HSE06 predicts that Na substituting for Ag in AgNO3 [P21212] (1 in 8) has a computed largest eigenvalue gap in the neighborhood of the Fermi level of 3.926 eV and a computed energy gap between occupied and unoccupied states of 3.926 eV.
mBJ predicts that ordered Sc<sub>0.8</sub>Al<sub>0.2</sub>N [I4/m, no. 87] has a computed largest eigenvalue gap in the neighborhood of the Fermi level of 1.279 eV and a computed energy gap between occupied and unoccupied states of 1.279 eV.
r2SCAN predicts that PTO [C2/c, no. 15] has a computed largest eigenvalue gap in the neighborhood of the Fermi level of 3.142 eV and a computed energy gap between occupied and unoccupied states of 3.142 eV.
Experimentally, undoped BaTiO3 (P4mm) has a band gap of 3.2 eV. PBEsol gives Cd replacing Ti in BTO [Amm2, no. 38] (x_Cd = 12.5%) (remark: doubtful: the moment doesn't fit the electron count, so bands are partly filled on this k-mesh) a computed largest eigenvalue gap in the neighborhood of the Fermi level of 2.224 eV and a computed energy gap between occupied and unoccupied states of 0.000 eV.
HSE06 gives a neutral Si vacancy (site 5 of 6) in GeSi5 [C2] (48-atom cell) a computed largest eigenvalue gap in the neighborhood of the Fermi level of 0.402 eV and a computed energy gap between occupied and unoccupied states of 0.402 eV.
optB88-vdW predicts that ordered AgTe<sub>0.5</sub>S<sub>0.5</sub> [Pc, no. 7] has a computed largest eigenvalue gap in the neighborhood of the Fermi level of 0.232 eV and a computed energy gap between occupied and unoccupied states of 0.232 eV.
MS0 gives Ag replacing Ca in calcium thiosilicate [Fddd, no. 70] (1 in every 8 substituted) a computed largest eigenvalue gap in the neighborhood of the Fermi level of 2.518 eV and a computed energy gap between occupied and unoccupied states of 0.575 eV.
vdW-DF-C09 predicts that Ge replacing Ga (site 4 of 7) in AlGa<sub>7</sub>S<sub>3</sub>Se<sub>5</sub> [P3m1, no. 156] (1 in every 21 substituted) has a computed largest eigenvalue gap in the neighborhood of the Fermi level of 0.497 eV and a computed energy gap between occupied and unoccupied states of 0.000 eV.
Experimentally, undoped GeS2 (amorphous, glass) has an optical gap of 3.2 eV (approximate). DD-RSH-CAM predicts that Al substituting for Ge in GeS2 [I-42d] (25% Al) has a computed largest eigenvalue gap in the neighborhood of the Fermi level of 3.338 eV, a computed energy gap between occupied and unoccupied states of 0.000 eV, a M<sub>tot</sub> per cell of 1 Bohr magnetons and a maximum spin magnetic moment on a single atom of 0.139 Bohr magnetons.
HSE06 gives a neutral I vacancy in Cd4AsSe2I [I-42m] (32-atom cell) a computed largest eigenvalue gap in the neighborhood of the Fermi level of 0.897 eV and a computed energy gap between occupied and unoccupied states of 0.000 eV.
HSE06 gives Si replacing Ge in BeGeHgSe<sub>4</sub> [I-4, no. 82] (1 in every 5 substituted) a computed largest eigenvalue gap in the neighborhood of the Fermi level of 1.822 eV and a computed energy gap between occupied and unoccupied states of 1.822 eV.
As measured, K2O7SrTa2 (I4/mmm) has an optical gap of 3.8 eV (roughly, at an unstated temperature, by diffuse reflectance, on a powder). DD-RSH-CAM gives F replacing O (site 1 of 3) in Ruddlesden–Popper K<sub>2</sub>O<sub>7</sub>SrTa<sub>2</sub> (1 in every 14 substituted) (remark: doubtful: the result may have an error that comes from the set-up or the analysis) a computed largest eigenvalue gap in the neighborhood of the Fermi level of 4.049 eV.
Measurements on Mo3Se4 (R-3) find a band gap of 0 eV (Chevrel phase, a metal, no gap). HISS predicts that Chevrel-phase Mo<sub>3</sub>Se<sub>4</sub> has a computed largest eigenvalue gap in the neighborhood of the Fermi level of 1.491 eV and a computed energy gap between occupied and unoccupied states of 0.099 eV.
HSE06 predicts that BiAcNa2Se4 [P2/m, monoclinic] has a computed largest eigenvalue gap in the neighborhood of the Fermi level of 2.079 eV and a computed energy gap between occupied and unoccupied states of 2.079 eV.
M05-2X gives Hf replacing Zr in cubic magnesium hexafluorozirconate (1 in every 4 substituted) a computed largest eigenvalue gap in the neighborhood of the Fermi level of 13.27 eV and a computed energy gap between occupied and unoccupied states of 13.27 eV.
PBEsol gives the neutral Ba vacancy (site 1 of 2) in barium nitride hydride [R3m, no. 160] (supercell size: 28 atoms) a computed largest eigenvalue gap in the neighborhood of the Fermi level of 1.643 eV and a computed energy gap between occupied and unoccupied states of 0.000 eV.
N12-SX gives a 2D slab of MoSSe<sub>3</sub>W a computed largest eigenvalue gap in the neighborhood of the Fermi level of 2.272 eV and a computed energy gap between occupied and unoccupied states of 2.272 eV.
r2SCAN+D3(BJ) predicts that a neutral Ga-on-Se antisite (site 2 of 4) in Ga<sub>8</sub>S<sub>3</sub>Se<sub>4</sub>Te [P3m1, no. 156] (supercell size: 48 atoms) has a computed largest eigenvalue gap in the neighborhood of the Fermi level of 0.542 eV and a computed energy gap between occupied and unoccupied states of 0.000 eV.
r2SCANh predicts that Na replacing Ca in Ca<sub>2</sub>FeO<sub>6</sub>Pb [P2<sub>1</sub>/c, no. 14] (1 in every 8 substituted) (remark: not the ground state) has a computed largest eigenvalue gap in the neighborhood of the Fermi level of 1.174 eV, a computed energy gap between occupied and unoccupied states of 1.174 eV, a M<sub>tot</sub> per cell of 15 Bohr magnetons and a maximum spin magnetic moment on a single atom of 3.490 Bohr magnetons.
B3PW91 gives the neutral S vacancy (site 5 of 5) in Pt<sub>2</sub>S<sub>5</sub>Se<sub>3</sub>Sn<sub>2</sub> [Pm, no. 6] (supercell size: 24 atoms) (remark: doubtful) a computed largest eigenvalue gap in the neighborhood of the Fermi level of 0.966 eV.
MVS predicts that Pb replacing Sb in CaSbSr [I4/mmm, no. 139] (1 in every 10 substituted) has a computed largest eigenvalue gap in the neighborhood of the Fermi level of 0.422 eV and a computed energy gap between occupied and unoccupied states of 0.000 eV.
MS-B86bl gives a neutral Pb vacancy (site 1 of 4) in Pb4Cd3S5Te2 [P1] (28-atom cell) a computed largest eigenvalue gap in the neighborhood of the Fermi level of 0.861 eV and a computed energy gap between occupied and unoccupied states of 0.000 eV.
LDA gives Nb replacing Ag (site 2 of 2) in silver thioarsenate [Pmn2<sub>1</sub>, no. 31] (1 in every 12 substituted) a computed largest eigenvalue gap in the neighborhood of the Fermi level of 0.396 eV and a computed energy gap between occupied and unoccupied states of 0.145 eV.
HSE06 predicts that Sb substituting for Se (next to 2 Mo and 1 W) in a sheet of WMoS2Se2 (1 in 12) has a computed largest eigenvalue gap in the neighborhood of the Fermi level of 1.879 eV and a computed energy gap between occupied and unoccupied states of 0.000 eV.